- rock-salt zirconium carbide: revTPSS bulk modulus K 229 GPa [observed: bulk modulus = 206 GPa (298 K)]
- chalcopyrite CdSnAs2 in I-42d: optB88-vdW formation energy -0.12 eV per atom [observed: formation enthalpy = -60.7 kJ/mol]
- dicopper tin trisulfide in Cc: r2SCAN+D3 (remark: without LO-TO splitting) highest optical phonon frequency at Γ 363 cm^-1
- TiBe12 in I4/mmm: r2SCAN a-axis lattice constant 7.321 Å, unit-cell edge length c 4.151 Å [observed: a = 7.36, c = 4.195 Å (ThMn12 type)]
- AsK3Se11Ta2 in Cc: LDA calculated smallest valence-to-conduction band separation at the same k-point 1.11 eV
- β-iron monoboride: BLYP formation energy -0.23 eV per atom [observed: formation enthalpy = -71.2 kJ/mol (orthorhombic)]
- double perovskite Ca2InNbO6, geometry from r2SCAN plus rVV10 nonlocal correlation: r2SCAN high-frequency dielectric constant 4.38
- scheelite-type lead tungstate: B3LYP ε(0) 37.7 [observed: static permittivity = 21.4 (ceramic, microwave frequency)]
- MgNi3C (magnesium nickel carbide) in Pm-3m: revTPSS v_L 6.51 km/s, transverse sound velocity 3.12 km/s, T_D 460 K [observed: Debye temperature = 280 K (polycrystal, calorimetric, relaxation calorimetry)]
- AgSbO3 in Fd-3m, on the r2SCAN structure: LC-ωPBE calculated smallest valence-to-conduction band separation at the same k-point 7.64 eV [observed: band gap = 2.3 eV (powder, spectroscopic ellipsometry)]
- magnesium ferrite in Imma: r2SCAN+U a-axis lattice constant 5.928 Å, unit cell dimension b 5.930 Å, unit-cell edge length c 8.367 Å
- 1T-platinum disulfide, geometry from r2SCAN plus rVV10 nonlocal correlation: r2SCAN0 calculated smallest valence-to-conduction band separation at the same k-point 2.37 eV
- 2-manganese tetraphosphide in P-1: r2SCANh calculated band-gap energy 1.34 eV [observed: MnP4 (monoclinic 8-layer (8L), C2/c): band gap = 0.28 eV (single crystal, thermal gap, twice the resistivity activation energy, resistivity vs temperature)]
- thorium oxysulfide in P4/nmm: HSE06 a-axis lattice constant 3.960 Å, unit-cell edge length c 6.749 Å [observed: a = 3.963, c = 6.746 Å (PbFCl type)]
- tetragonal Na3PS4 in P-421c: rev-vdW-DF2 formation energy -0.94 eV per atom
- beta-magnesium molybdate: PBEsol formation energy -2.33 eV per atom [observed: formation enthalpy = -329.9 kcal/mol (298 K)]
- DyCuGe (dysprosium copper germanide) in P63mc: vdW-DF3-opt2 a-axis lattice constant 4.234 Å, unit-cell edge length c 7.149 Å [observed: a = 4.231, c = 7.179 Å (polycrystal, 300 K, powder XRD)]
- spinel CdFe2O4 in Fd-3m: PBE+D3 (remark: in its own antiferromagnetic order) magnetic moment per atom 0.00 μB/atom
- rock-salt CoO in Fm-3m: HSEsol volume per atom 9.3 Å^3/atom [observed: volume = 9.68 Å³/atom (diffraction)]
- K4Nb6O17 in Pna21: r2SCAN+rVV10 calculated smallest valence-to-conduction band separation at the same k-point 3.33 eV [observed: band gap = 3.3 eV (layered photocatalyst)]
- BrCsI2Pb in Pnma: HSE06 a-axis lattice constant 9.062 Å, unit cell dimension b 11.754 Å, unit-cell edge length c 8.725 Å
- AsNb2Rb3Se11 in Cc, geometry from r2SCAN plus rVV10 nonlocal correlation: DD-r2SCANH with spin-orbit coupling calculated band-gap energy 2.22 eV
- wolframite-type MgWO4 in P2/c: PBE high-frequency dielectric constant 4.33
- chromium(II) orthosilicate in Fddd: PBE+U calculated band-gap energy 2.51 eV
- rock-salt silver bromide: r2SCANh elastic constant C33 65.1 GPa, elastic constant C44 7.9 GPa, elastic constant C66 7.9 GPa [observed: C44 = 7.2 GPa (single crystal, 293 K, ultrasonic)]
- Fe2CoGa in F-43m: r2SCAN+rVV10 magnetic moment per atom 1.59 μB/atom [observed: Fe2CoGa (L2_1, Fm-3m): saturation moment per atom = 1.27 μB]
- cubic perovskite rubidium cobalt fluoride: optB86b-vdW spin contribution to the Co magnetic moment 2.49 Bohr magnetons [observed: RbCoF3 (phase not stated): ordered moment = 3 μB (for Co, 4.2 K)]
- barium pentatitanate in P21/c: HSE06+D3 a-axis lattice constant 7.460 Å, unit cell dimension b 13.921 Å, unit-cell edge length c 9.828 Å, β 130.21 deg
- rubidium titanyl arsenate in Pna21: r2SCAN high-frequency dielectric constant 3.57
- full-Heusler Co2FeSi: PBE0 volume per atom 11.1 Å^3/atom
- Rb2Cu2TiS4 in P42/mcm: AM05 a-axis lattice constant 5.554 Å, unit-cell edge length c 13.281 Å [observed: a = 5.605, c = 13.154 Å (153 K, diffraction)]
- chromium tetraphosphide in C2/c: r2SCAN+rVV10 v_L 7.33 km/s, transverse sound velocity 4.58 km/s, T_D 578 K